Formula	Space group	Case	Theory	Remark	Result	expt.
TeAsCl	-	O_{Cl} in a sheet, on 1 of 12 sublattice sites	r2SCAN meta-GGA	doubtful: it includes the strain energy of another functional's geometry	substitutional energy 0.58 eV	-
MnSeF	P3m1	sheet, 2 layers	LDA+U	-	magnetic moment per atom 1.36 μB per atom	-
MgGaSnN3	Cc, monoclinic	Mg_{Sn}^{0}, 36 atoms/cell	DFT (PBEsol)	doubtful: the moment doesn't fit the electron count, so bands are partly filled on this k-mesh	net μ_spin per cell 1.762 μB; maximum atom-resolved spin moment 0.368 μB	-
Sn3Ge4Se2Te5	Cm, monoclinic	Sn_{Se}^{0} (next to 3 Ge and 3 Sn), vs. pure elements, 42 atoms/cell	MS0	doubtful: it includes the strain energy of another functional's geometry	formation energy E_f 1.29 eV	-
CsAg3Te2	C2/m	-	HSE06 hybrid DFT	-	theoretical Eg 2.85 eV	-
Mn4AlGe	Pmc21	neutral Mn-on-Al antisite, 24-atom cell	HSE06 hybrid DFT	-	density of states within about 0.4 eV of the Fermi energy 0.410 states/eV per atom; spin polarization near EF -37.21 %; net μ_spin per cell 63.75 μB; maximum atom-resolved spin moment 3.943 μB	-
Co3C2Se2O10	C2/m, monoclinic	Fe_{Co} (site 1 of 2), on 1 of 6 sublattice sites	r2SCAN meta-GGA	-	cell parameter a 9.174 Å; cell length b 6.460 Å; unit-cell edge length c 7.800 Å; avg. dopant–NN distance (6 neighbors) 2.126 Å; atomic volume change ΔΩ/Ω0 0.362 %	-
MnCu3Al4	P4/mmm, tetragonal	-	r2SCAN meta-GGA	-	density of states within about 0.2 eV of the Fermi energy 0.246 states/eV per atom; spin polarization near EF -12.66 %; maximum atom-resolved spin moment 3.039 μB	-
rock-salt gallium(II) telluride	-	-	vdW-DF-cx	-	density of states within about 0.2 eV of the Fermi energy 0.421 states/eV per atom; average Fermi velocity 10.88 10⁵ m/s	-
germania (GeO2)	Ibam, orthorhombic	-	DFT (PBEsol)	-	hole effective mass (harmonic mean over directions) 3.543 m₀	-
CsRhSe2	R3m	-	DFT (PBEsol)	-	cell volume per atom 24.8 Å³ per atom	-
CaZnPH	P63mc	(11-20) surface, 4.0 Å film	DFT (PBEsol)	-	VBM depth below vacuum 4.56 eV	-
rhodium trifluoride (RhF3)	Fd-3m, cubic	O_{F}, on 1 of 24 sublattice sites	SevenNet-0 (machine-learned potential)	-	substitutional energy 0.87 eV	-
indium(III) bromide (InBr3)	C2/m, monoclinic	2D slab, 3L	HSE06+D3	-	cleavage energy 0.13 J m⁻²	-
Mg2ScCu	P4mm	-	rev-vdW-DF2	-	density of states within about 0.4 eV of the Fermi energy 0.664 states/eV per atom	-
strontium trisulfide (SrS3)	-	(100) thin film, thickness ~13 Å, Se replacing the outermost S atoms	sX-LDA	-	theoretical smallest direct gap 1.894 eV	-
Ba3LaS4	P2/c, monoclinic	V_{Ba}^{0} (site 2 of 3), 32 atoms/cell	r2SCAN meta-GGA	-	mean outward relaxation of the nearest neighbours around the defect 0.102 Å; maximum atomic displacement in the host lattice 0.145 Å	-
GaAl2N3(100)	I-4m2, tetragonal	9.4 Å thick layer	DFT-LDA	-	VBM depth below vacuum 5.94 eV	-
PtSCl2	P-1, triclinic	-	rev-vdW-DF2	-	E_f -0.47 eV per atom	-
Mn5FeGe3	P6_3/mcm, hexagonal	V_{Fe}^{0}, 36 atoms/cell	HISS	-	density of states within about 0.4 eV of the Fermi energy 0.368 states/eV per atom; spin polarization near EF -27.93 %; net μ_spin per cell 84.65 μB; maximum atom-resolved spin moment 4.019 μB	-
KSnFBr2	P21/m	neutral F interstitial, 30-atom cell	r²SCAN+D3(BJ)	-	net μ_spin per cell 1 μB; maximum atom-resolved spin moment 0.129 μB	-
Sr2CoPtN	P4/mmm, tetragonal	Sr_{Pt}^{0}, 30 atoms/cell	AM05	-	density of states within about 0.4 eV of the Fermi energy 0.469 states/eV per atom	-
T′-lanthanum cuprate	-	H_{O} (6-fold site), on 1 of 20 sublattice sites	SevenNet-l3i5 (machine-learned potential)	-	substitutional energy 2.07 eV	-
TiFe2Si	Fm-3m	-	r2SCAN meta-GGA	-	cell parameter a 5.645 Å; ρ_calc 6.930 g/cm³; avg. NN distance rNN 2.444 Å; average distance from Fe to its 8 nearest neighbors 2.444 Å	TiFe2Si (Fm-3m): a = 5.72 Å (film, X-ray diffraction)